r2SCAN+D3(BJ)-ATM run on MoP2V [Imm2] finished: near-Fermi-level density of states (DOS, window half-width ≈ 0.2 eV) = 0.502 states/eV per atom, average electron speed at the Fermi level = 3.909 10⁵ m/s, Drude plasma energy ħω_p averaged over directions = 4.101 eV, mean ρ_0 × λ over crystal directions = 12.88 10⁻¹⁶ Ω m²
DFT (r2SCAN) run on BaAgZn2Ga [Imm2], at 3 GPa finished: near-Fermi-level density of states (DOS, window half-width ≈ 0.2 eV) = 0.410 states/eV per atom
PBEsol+D3(BJ) run on CdS2Te2Zn3 [Amm2] (remark: doubtful: it includes the strain energy of another functional's geometry) finished: enthalpy of mixing ΔH_mix from the Amm2 end members CdZn3S4 and CdZn3Te4 = 52.17 meV per atom
DFT (r2SCAN) run on InTe2Y [R-3m] finished: atomic volume = 34.1 Å^3/atom
PET-OMAD-S (machine-learned potential) run on LiRhSe2 [R-3m] (remark: without LO-TO splitting) finished: highest Γ-point phonon frequency = 228 1/cm
DFT-PBEsol run on YHfZr2 [P4/mmm] finished: ρ = 7.909 g/cc, average nearest-neighbor distance ⟨d_NN⟩ = 3.213 Å, a = 4.574 Å, lattice parameter c = 4.515 Å, mean distance between the yttrium site and the 12 closest atoms = 3.220 Å
hybrid DFT (HSE06) run on AsAuLa [P63/mmc], using the LaPdAs cell parameters (remark: without LO-TO splitting) finished: highest Γ-point phonon frequency = 204 1/cm
PET-OMAD-S (machine-learned potential) run on AsK2Mg2P [P4mm], superlattice, 1/1 stacking finished: elastic Debye temperature θ_D = 309.9 K
DFT-PBEsol run on MgPb3SnSe5 [R3m], on the lattice of MgPb3SnS5 finished: wavenumber of the lowest-lying optical phonon at the Brillouin zone centre (negative if imaginary) = 43.83 1/cm
r2SCAN-L run on Al8CoPtNi2 [C2/m] finished: near-Fermi-level density of states (DOS, window half-width ≈ 0.4 eV) = 0.339 states/eV per atom
sX-LDA run on Br3ClV [Pmn21], external pressure of 1 GPa finished: maximum spin magnetic moment on a single atom = 1.352 μB
hybrid DFT (HSE06) run on CaLa2Zn [P4/mmm], +1.6% (100) biaxial strain finished: wavenumber of the lowest-lying optical phonon at the Brillouin zone centre (negative if imaginary) = 76.16 1/cm
r2SCAN+D3(BJ) run on Cl4Na2O2Ru [I4/mmm] finished: electron effective mass = 2.31 mₑ
DFT-PBEsol run on BeSTe2Zn2 [P63mc], +1.5% (11-20) biaxial strain finished: atomic volume = 23.4 Å^3/atom
DFT (LDA) run on KScTe2 [P63/mmc] finished: direction-averaged hole mass m_h (harmonic mean) = 0.281 mₑ, isotropic shear modulus μ (Hill approximation) = 21.54 GPa, aggregate Young's modulus Y (VRH) = 54.09 GPa, C11 = 64.56 GPa, C12 = 23.88 GPa
SCAN+rVV10 run on Br4LiRu [I-4] finished: atomic volume = 29.9 Å^3/atom
optB88-vdW run on BiZnAsO [R-3m] (remark: doubtful: it includes the strain energy of another functional's geometry) finished: formation enthalpy = -0.62 eV atom⁻¹
HISS run on AgCNO [P21/m] finished: calculated bandgap energy = 5.16 eV
DFT (LDA) run on Cr3Si-type PtTi3, +2% (111) biaxial strain finished: wavenumber of the lowest-lying optical phonon at the Brillouin zone centre (negative if imaginary) = 114.2 1/cm
DFT (r2SCAN) run on CuNb2 [P21/m], using the V2Cu cell parameters finished: wavenumber of the lowest-lying optical phonon at the Brillouin zone centre (negative if imaginary) = 119.5 1/cm
DFT-PBEsol run on Ta3VC4 [Pm-3m] finished: formation enthalpy = -0.61 eV atom⁻¹
DFT (LDA) run on CaHfN2 [R-3m] finished: atomic volume = 12.4 Å^3/atom
DFT (r2SCAN) run on BiO2Y2 [I4/mmm], uniaxial [100] strain of +4.5%, laterally clamped finished: average nearest-neighbor distance ⟨d_NN⟩ = 2.504 Å, minimum first-shell coordination distance d_min of Y = 2.224 Å, longest Y bond length in the first coordination shell = 2.272 Å
hybrid DFT (HSE06) run on 1T-PdSe2 [P-3m1] finished: atomic volume = 20.4 Å^3/atom; vs observed: PdSe2 (Pbca): volume = 21.20 Å³/atom (diffraction)